First-principles data

## Sr3PbO4 [R3m]
HSEsol results
volume: 16.9 Å³ per atom

## CuGeSbTe [P3m1]
r2SCAN+rVV10 results
volume: 26.8 Å³ per atom

## YCu2ScTe4 [P3m1]
HSE06 results
volume: 27.4 Å³ per atom

## SrTa4O11 [P6322]
HSE06 results
volume: 13.1 Å³ per atom
measured: volume 13.05 Å³/atom (295 K, diffraction)

## Tl3MgCdTa3O14 [R-3m]
r2SCAN+rVV10 results
volume: 12.7 Å³ per atom

## TiZnAl17As19 [P1]
r2SCAN+rVV10 results
volume: 22.8 Å³ per atom

## Os3Ge3As4 [Im-3m]
r2SCAN+rVV10 results
volume: 16.5 Å³ per atom

## NiPt6Al2 [Fmmm]
r2SCAN results
volume: 14.2 Å³ per atom

## Ba3Fe2O5Br2 [I213]
r2SCAN+U+rVV10 results
volume: 21.1 Å³ per atom
measured: volume 20.86 Å³/atom (diffraction)

## Y2HfN3 [P6_3/mmc]
r2SCAN results
volume: 13.4 Å³ per atom

## Li2Cu4Cd4ZnIn4GeSe16 [Pmm2]
r2SCAN+rVV10 results
volume: 24.8 Å³ per atom

## TiGe2 [Cmcm]
r2SCAN results
volume: 16.1 Å³ per atom
measured: TiGe2 (Fddd): volume 15.97 Å³/atom (diffraction)

## Ga9Ge2BiAs6 [Imm2]
r2SCAN results
volume: 23.7 Å³ per atom

## K2Li4SrGe24P24 [P4/m]
r2SCAN+rVV10 results
volume: 22.4 Å³ per atom

## Nb7VO20 [Immm], no spin
r2SCAN results
volume: 13.9 Å³ per atom

## Cu2SiSe3 [Cc]
r2SCAN+rVV10 results
volume: 20.4 Å³ per atom

## AgAuSe2 [C2/m]
r2SCAN+rVV10 results
volume: 22.3 Å³ per atom

## 312 MAX phase Zr3SnC2
r2SCAN results
volume: 16.4 Å³ per atom

## La4O4SeS2 [Amm2]
r2SCAN results
volume: 20.6 Å³ per atom

## Cs4Zr5O12 [R-3m]
r2SCAN+rVV10 results
volume: 17.2 Å³ per atom

## Be3TaN3 [P-6m2]
r2SCAN results
volume: 8.0 Å³ per atom

## TlScTe2 [R-3m]
r2SCAN+rVV10 results
volume: 31.2 Å³ per atom

## BaSc3InO2 [P4/nmm]
r2SCAN results
volume: 20.4 Å³ per atom

## WO2F [P4/mmm]
r2SCAN results
volume: 14.4 Å³ per atom